{"compound": "MgZnHf2O6", "space_group": "R3", "method": "DFT (PBE)", "calculated energy gap [eV]": 4.52}
{"compound": "wurtzite InP", "system": "+3.6% [0001] uniaxial strain, lateral dimensions fixed", "method": "GW (G0W0 from LDA)", "calculated energy gap [eV]": 0.91, "experiment": "InP (P63mc): band gap 1.42 eV (nanostructure, 300 K, photoluminescence)"}